DFT results

## InCd₂KSe₄ in I4̄2m
DFT (r2SCAN) results
atomic volume: 30.8 Å^3/atom

## IrPt3 in Cmmm
vdW-DF3-opt2 results
atomic volume: 15.1 Å^3/atom

## Ga₂SrBa₂AsP₃ in Cm
r2SCAN50+SOC results
atomic volume: 26.5 Å^3/atom

## Sn₂Ca₃SrO₈ in Pm
DFT (PBEsol) results
atomic volume: 13.3 Å^3/atom

## IrPdCuAl in F-43m
MACE-MPA-0 (machine-learned potential) results
atomic volume: 13.7 Å^3/atom

## L12 SnPd₃ in Pm3̄m, +0.75% biaxial strain in the (111) plane
DFT (PBEsol) results
atomic volume: 15.8 Å^3/atom
observed: unstrained SnPd3 (Pm-3m): volume = 15.71 Å³/atom (diffraction)

## Ir₂ZnS₄ in Fd3̄m
DFT (r2SCAN) results
atomic volume: 17.8 Å^3/atom

## CaSrGe₂Se₄ in P2/m, -1.2% biaxial strain in the (001) plane
WC results
atomic volume: 25.0 Å^3/atom

## InPdBaSi₂ in I4mm
r2SCAN+SOC results
atomic volume: 22.5 Å^3/atom

## RbCdAs in P4/nmm
PET-MAD-S 1.6 (machine-learned potential) results
atomic volume: 29.6 Å^3/atom

## Ru₂YSiP in I4mm
HISS results
atomic volume: 15.6 Å^3/atom

## Ti4RuPd in P4/mmm
DFT (LDA) results
atomic volume: 14.7 Å^3/atom